Crystal & Space group & Theory & Result & experiment \\
\hline
cubic Co & Fm$\bar{3}$m, cubic & GGA-PBEsol & c$_{12}$ 201.2 GPa; c$_{44}$ 167.4 GPa; max. atomic spin moment m$_{s}$ 1.587 μ_B; Poisson's ratio ν$_{H}$ in the Hill approximation 0.295; longitudinal wave velocity of the polycrystalline aggregate 6.550 km s⁻¹; speed of sound (shear waves, polycrystal) 3.535 km s⁻¹ & C12 = 160 GPa (298 K), C44 = 92 GPa (298 K), Poisson's ratio = 0.337 (β (fcc), 298 K); Co (P63/mmc): longitudinal speed of sound = 5.73 km/s (polycrystal); Co (cubic close-packed (fcc), nanocrystalline, Fm-3m): ordered moment = 1.8 μB (film, 21.6 nm, for Co, 300 K, SQUID magnetometry); Co (hcp, P63/mmc): transverse speed of sound = 3037 m/s (polycrystal) \\
fcc Ni & - & r²SCAN & c$_{12}$ 174.4 GPa; c$_{44}$ 151.1 GPa; max. atomic spin moment m$_{s}$ 0.787 μ_B & C12 = 154.9 GPa (fcc, 298 K), C44 = 125 GPa (fcc), ordered moment = 0.6 μB (for Ni, reduced to saturation at 0 K) \\
α-Fe & - & r²SCAN & c$_{12}$ 150.7 GPa; c$_{44}$ 98.28 GPa; max. atomic spin moment m$_{s}$ 2.736 μ_B; Poisson's ratio ν$_{H}$ in the Hill approximation 0.331; longitudinal wave velocity of the polycrystalline aggregate 5.801 km s⁻¹; speed of sound (shear waves, polycrystal) 2.915 km s⁻¹ & C12 = 135 GPa (single crystal, 293 K), C44 = 117 GPa (single crystal, 298 K), ordered moment = 2.2 μB (bcc, for Fe, 0 K, neutron diffraction), Poisson's ratio = 0.29 (α, bcc), longitudinal speed of sound = 6.064 km/s (298 K), transverse speed of sound = 3220 m/s \\